{"formula": "Cs2K4Ni2O5", "sg": "P42/mnm", "xc": "r2SCAN", "largest spin moment on one atom [μB]": 1.360}
{"formula": "Na4MnFe3O8", "sg": "P2/m", "xc": "PBE+U", "largest spin moment on one atom [μB]": 4.280}
{"formula": "NiCO3", "sg": "R-3c, rhombohedral", "xc": "PBE", "largest spin moment on one atom [μB]": 1.550, "observed": "ordered moment = 1.9 μB (for Ni, at 4.5 K, by neutron diffraction, on a powder)"}
{"formula": "Sr2HfFeO6", "sg": "Fm-3m, cubic", "xc": "r2SCAN", "largest spin moment on one atom [μB]": 1.736}
{"formula": "VSnTe4", "sg": "P2/m", "case": "+2.25% shear strain between [100] and [010]", "xc": "HSEsol", "largest spin moment on one atom [μB]": 1.853}
{"formula": "NiTiCl6", "sg": "R3, rhombohedral", "case": "(0001)-plane biaxial strain: +1.5%", "xc": "rev-vdW-DF2", "largest spin moment on one atom [μB]": 1.395, "energy relative to the unstrained cell [meV/atom]": 1.222, "mean in-plane stress, positive in tension [GPa]": 0.928}
{"formula": "VNbS4", "sg": "P-6m2, hexagonal", "case": "(0001)-plane biaxial strain: -1.2%", "xc": "HSEsol", "largest spin moment on one atom [μB]": 1.080}
{"formula": "KCa2V3O10", "sg": "P4/mmm, tetragonal", "xc": "r2SCAN", "largest spin moment on one atom [μB]": 0.000}
{"formula": "Cd4MnS5", "sg": "R3m, rhombohedral", "case": "(0001)-plane biaxial strain: -3%", "xc": "WC", "largest spin moment on one atom [μB]": 4.570, "energy relative to the unstrained cell [meV/atom]": 13.16, "mean in-plane stress, positive in tension [GPa]": -2.904}
{"formula": "ZnCrF6", "sg": "R-3, rhombohedral", "case": "cell parameters taken from ZnPtF6", "xc": "PBE", "largest spin moment on one atom [μB]": 1.978}
{"formula": "V2In4O9", "sg": "Pbam, orthorhombic", "xc": "r2SCAN", "largest spin moment on one atom [μB]": 1.710}
{"formula": "CrMoO5", "sg": "P4/n, tetragonal", "xc": "PBE+U", "largest spin moment on one atom [μB]": 2.480}
{"formula": "CuCl2", "case": "free-standing 2D crystal, in-plane uniaxial ε = -1.5%, ⊥ shortest lattice translation", "xc": "PBEsol+U", "remark": "doubtful: it relaxed to a cell whose proportions differ from the given one's by over 8%", "largest spin moment on one atom [μB]": 0.560, "energy relative to the unstrained cell [meV/atom]": 0.457, "uniaxial stress, positive in tension [N/m]": -0.213}
{"formula": "SbFeO3", "sg": "R3c, rhombohedral", "case": "under +2.25% shear between [11-20] and [0001]", "xc": "PBE+U", "largest spin moment on one atom [μB]": 4.181}
{"formula": "Ti2CoSi", "sg": "F-43m", "case": "+2% biaxial strain in the (001) plane", "xc": "PBE", "largest spin moment on one atom [μB]": 1.152, "energy relative to the unstrained cell [meV/atom]": 6.520, "mean in-plane stress, positive in tension [GPa]": 4.468}
{"formula": "Sr2RuNbO6", "sg": "I4/m, tetragonal", "xc": "PBE", "largest spin moment on one atom [μB]": 0.582}